Calculated properties

Q: What does PET-OMat-S (machine-learned potential) give for monoclinic Ta3W2C5 [#12]?
A: The average volume per atom is 10.9 Å³ per atom.

Task: estimate the PET-MAD-S 1.6 (machine-learned potential) result for CuAu-type copper indium disulfide (under an applied pressure of 2 GPa).
Answer: average volume per atom 20.6 Å³ per atom
When CuInS2 (I-42d) at ambient pressure is measured, the volume is 21.22 Å³/atom (diffraction).

Q: What does PET-OMat-S (machine-learned potential) give for monoclinic HfZrNb2N4 [#10] ((001) biaxial strain, ε = +0.8%)?
A: The average volume per atom is 11.5 Å³ per atom.

Task: estimate the PBE+D3(BJ) result for Sn3ZnO4 [P4mm].
Answer: average volume per atom 17.2 Å³ per atom

Task: estimate the PBE+D3(BJ) result for trigonal ZrSnTe4 [#164].
Answer: average volume per atom 29.9 Å³ per atom

Task: estimate the r2SCAN result for InGaAsSb [Pmm2] (+2.4% biaxial strain in the (100) plane).
Answer: average volume per atom 29.7 Å³ per atom

Q: What does LDA give for MgW [Cmmm]?
A: The average volume per atom is 16.3 Å³ per atom.
Experimentally, MgW (P2/c) has a volume of 32.58 Å³/atom (diffraction).

Task: estimate the r2SCAN result for rhombohedral AgCuPdSn [#160] (under an applied pressure of 6 GPa).
Answer: average volume per atom 15.6 Å³ per atom

Task: estimate the r2SCAN result for Ta3VSe10 [Amm2] (at 0.5 GPa).
Answer: average volume per atom 31.6 Å³ per atom

Q: What does PET-OMAD-S (machine-learned potential) give for rhombohedral ZnPtF6 [#148]?
A: The average volume per atom is 12.5 Å³ per atom.
When it is measured, the volume is 12.37 Å³/atom (diffraction).

Task: estimate the PBE result for La2Cr7Ni [I41md].
Answer: average volume per atom 16.5 Å³ per atom

Task: estimate the bond-order (force field) result for tetragonal CdZnTe2 [#115].
Answer: average volume per atom 30.6 Å³ per atom

Q: What does r²SCAN+rVV10 give for trigonal PbPtS4 [#164] (remark: doubtful: it relaxed to a cell whose proportions differ from the given one's by over 8%)?
A: The average volume per atom is 21.2 Å³ per atom.

Q: What does PBEsol give for GaAlP2 [Cm]?
A: The average volume per atom is 20.4 Å³ per atom.

Q: What does PET-OMAD-S+D3(BJ) (machine-learned potential) give for zinc blende gallium(III) antimonide (-1.6% strain applied along the [001] axis)?
A: The average volume per atom is 27.4 Å³ per atom.

Task: estimate the PBE result for orthorhombic Hf2VRu3As3 [#46].
Answer: average volume per atom 15.8 Å³ per atom

Task: estimate the PBE result for hexagonal Ru5Si3 [#193].
Answer: average volume per atom 13.4 Å³ per atom

Task: estimate the PET-OMat-S (machine-learned potential) result for monoclinic InGa3As2Sb2 [#6] ((001) biaxial strain, ε = -3%).
Answer: average volume per atom 27.3 Å³ per atom

Q: What does PBE give for rhombohedral Ti3VC2N2 [#166] (-1.6% strain applied along the [0001] axis)?
A: The average volume per atom is 9.5 Å³ per atom.

Task: estimate the GFN1-xTB (tight binding) result for monoclinic Ga2AsP [#11].
Answer: average volume per atom 24.4 Å³ per atom

Task: estimate the PBEsol result for tetragonal BaSrTi2O6 (BST 50/50) [#123] ((110) biaxial strain, ε = -0.5%).
Answer: average volume per atom 12.2 Å³ per atom

Q: What does PBEsol give for 8H-zinc(II) sulfide ((10-10) biaxial strain, ε = -1%)?
A: The average volume per atom is 19.0 Å³ per atom.
As measured, unstrained ZnS (8-layer polytype, P63mc) has a volume of 19.71 Å³/atom (diffraction).

Q: What does PW91 give for SrGe2Si2 [P-3m1]?
A: The average volume per atom is 23.7 Å³ per atom.

Q: What does MACE-MPA-0 (machine-learned potential) give for rhombohedral NaScSe2 [#166]?
A: The average volume per atom is 23.5 Å³ per atom.